DFT results

Q: What does HSE give for TaLuSr$_2$O$_6$ (space group I4/m, no. 87)?
A: The calculated minimum direct band gap is 5.48 eV.

Task: estimate the HSE result for Cu$_3$NaTe$_2$ (space group R-3m, no. 166).
Answer: calculated minimum direct band gap 1.10 eV

Q: What does GGA-PBE give for Bi$_4$Pd$_4$Zr$_3$ (space group Cm, no. 8)?
A: The calculated minimum direct band gap is 0.44 eV.

Task: estimate the r²SCAN result for Li2SrCa2O4 (space group R-3m).
Answer: calculated minimum direct band gap 4.48 eV

Q: What does GGA-PBE give for SbB$_3$O$_6$ (space group C2, no. 5)?
A: The calculated minimum direct band gap is 4.31 eV.

Task: estimate the HSEsol result for Ag$_2$RbPS$_4$ (space group I-42m, no. 121).
Answer: calculated minimum direct band gap 2.80 eV, volumetric mass density 4.23 g cm⁻³ and energy relative to competing phases -9 meV atom⁻¹

Task: estimate the HSE result for V$_2$CdO$_5$Cl$_2$ (space group C2/m, no. 12).
Answer: calculated minimum direct band gap 1.54 eV

Task: estimate the HSE result for beta-KSiH$_3$.
Answer: calculated minimum direct band gap 3.24 eV

Q: What does HSE give for AgTlS (space group P4/nmm, no. 129)?
A: The calculated minimum direct band gap is 1.43 eV and the calculated fundamental gap including spin–orbit effects is 1.04 eV.

Task: estimate the r2SCAN+rVV10 result for CaRbAs (space group P4/nmm, no. 129).
Answer: calculated minimum direct band gap 2.03 eV

Q: What does HSE give for cotunnite HfO2 (space group Pnma)?
A: The calculated minimum direct band gap is 4.98 eV.
In experiments on HfO2 (monoclinic, P21/c), the smallest direct gap is 5.61 eV (powder, 300 K, diffuse reflectance).

Task: estimate the HSE result for minrecordite (CaZnC$_2$O$_6$).
Answer: calculated minimum direct band gap 7.08 eV and volumetric mass density 3.45 g cm⁻³
Measurements on it find a density of 3.445 g/cm³ (minrecordite, calculated from measured cell, X-ray density).

Q: What does r2SCAN+rVV10 give for CsNb2Cl7 (space group P2/c)?
A: The calculated minimum direct band gap is 0.65 eV.

Q: What does r2SCAN+D3 give for Cd$_2$O$_3$H$_2$ (space group P-3m1, no. 164)?
A: The calculated minimum direct band gap is 1.29 eV.

Q: What does HSE give for AlYBa$_2$Se$_5$ (space group P2$_1$/m, no. 11)?
A: The calculated minimum direct band gap is 1.87 eV.

Q: What does GGA-PBE give for WLi$_2$O$_4$ (space group Fd-3m, no. 227)?
A: The calculated minimum direct band gap is 4.73 eV.

Q: What does r²SCAN give for VCaLiO$_4$ (space group Imma, no. 74)?
A: The calculated minimum direct band gap is 3.93 eV.

Task: estimate the HSE result for WO$_3$ (space group R3c, no. 161).
Answer: calculated minimum direct band gap 3.64 eV
Measurements on WO3 (P21/c) find a smallest direct gap of 3.5 eV (direct optical gap, photoelectrochemical).

Q: What does r2SCAN+U give for MnHfB$_2$O$_6$ (space group R-3, no. 148)?
A: The calculated minimum direct band gap is 4.35 eV.

Q: What does HSE give for SnP7 (space group P-3)?
A: The calculated minimum direct band gap is 2.27 eV.

Q: What does HSE give for FeZn$_3$TeSe$_3$ (space group Pmm2, no. 25)?
A: The calculated minimum direct band gap is 2.37 eV.

Q: What does r²SCAN give for CrKP$_2$Se$_7$ (space group C2, no. 5)?
A: The calculated minimum direct band gap is 1.75 eV.

Q: What does HSE give for Zn$_2$BO$_3$Br (space group R-3c, no. 167)?
A: The calculated minimum direct band gap is 4.77 eV.

Task: estimate the HSE result for LaSeF (space group P6$_3$/mmc, no. 194).
Answer: calculated minimum direct band gap 2.60 eV
Experimentally, it has a band gap of 2.81 eV (powder, diffuse reflectance).

Q: What does r2SCANh give for InSrGeH (space group P3m1, no. 156)?
A: The calculated minimum direct band gap is 1.32 eV and the volumetric mass density is 5.25 g cm⁻³.

Task: estimate the HSE result for ilmenite-type SnMgO$_3$.
Answer: calculated minimum direct band gap 4.77 eV

Task: estimate the r2SCAN+rVV10 result for Bi$_2$Pb$_5$O$_8$ (space group P4mm, no. 99).
Answer: calculated minimum direct band gap 1.91 eV

Q: What does HSEsol give for Al$_3$InP$_4$ (space group P-43m, no. 215)?
A: The calculated minimum direct band gap is 2.29 eV, the volumetric mass density is 3.11 g cm⁻³ and the energy relative to competing phases is 10 meV atom⁻¹.

Q: What does HSE give for PdCs$_2$Cl$_2$F$_4$ (space group I4/mmm, no. 139)?
A: The calculated minimum direct band gap is 2.95 eV.

Q: What does HSE give for ThK$_2$Cl$_6$ (space group I4/m, no. 87)?
A: The calculated minimum direct band gap is 6.64 eV.

Task: estimate the GGA-PBE result for Ga$_2$Se$_5$ (space group I4/m, no. 87).
Answer: calculated minimum direct band gap 1.64 eV

Q: What does HSE give for Cd$_3$SrO$_4$ (space group Pm-3m, no. 221)?
A: The calculated minimum direct band gap is 1.68 eV, the volumetric mass density is 7.25 g cm⁻³ and the energy relative to competing phases is 41 meV atom⁻¹.